Simulation summary

Compound	Symmetry	System	experiment	Theory	Volume [Å³/atom]
monoclinic ZrS2Br2	C2/m	-	-	PET-OMat-S+D3(BJ) (machine-learned potential)	25.6
cubic Zr-Pt-Pd compound Zr6PtPd	Pm-3	-	-	HSE06	20.2
tetragonal AgCu2PSe4	I-42m	-	-	PET-MAD-S 1.6 (machine-learned potential)	21.8
trigonal Hf2SnSSe5	P3m1	-	-	rVV10	25.8
orthorhombic Ag2ZnSnS2Te2	Fmm2	-	-	PET-OMAD-S (machine-learned potential)	26.4
monoclinic aluminum gallium vanadium oxide AlGaV2O8	Cm	-	-	HSE12	10.9
hexagonal Zr-In compound Zr4In3	P6/mmm	-	-	MS0	21.9
monoclinic yttrium niobium oxide YNbO4	C2/m	-	YNbO4 (C2/c): volume 12.36 Å³/atom (diffraction)	PET-OMat-S+D3(BJ) (machine-learned potential)	15.5
orthorhombic TaNb3AsBi3	Pmm2	-	-	MACE-MPA-0 (machine-learned potential)	21.7
CdHgTe2	P-4m2	at 8 GPa	-	LDA	29.4
rhombohedral Ti-Ta compound TiTa4	R-3m	-	-	TM	17.7
monoclinic Cu2In2Se3S	C2	at p = 4 GPa	-	r2SCAN	22.4
tetragonal lead telluride PbTe3	P4/mmm	-	-	MS-PBEl	33.1
Ti4Se5	I4/m	-	-	PBEsol	18.0
cubic Ta-Nb-W compound TaNbW2	Fm-3m	-	-	rMS-RPBEl	16.7
rock-salt TiN	Fm-3m	-	volume 9.51 Å³/atom (diffraction)	LAK	9.8
orthorhombic Ni-Au-Cu-Sn compound NiAu2CuSn2	Immm	-	-	PBEsol	17.3
monoclinic Sn7S2Se2Te3	C2/m	-	-	optB88-vdW	30.4
Mn3Rh	Pm-3m	-	-	PET-OMat-S (machine-learned potential)	12.8
monoclinic gold sulfide AuS	C2/m	(100) plane strained biaxially by -1.5%	-	HSE06+D3	22.4
monoclinic Zn2Si2Bi3Sb	C2	-	-	SevenNet-l3i5 (machine-learned potential)	31.3
orthorhombic Nb-Cr-Co compound NbCrCo	Imma	at p = 3 GPa	-	PBEsol	12.7
rhombohedral calcium indium titanium oxide CaIn2TiO6	R3	at p = 3 GPa	-	PBEsol	12.1
orthorhombic Ti-Ta-V-Mn compound Ti4TaV3Mn2	Amm2	-	-	HSE12s	14.6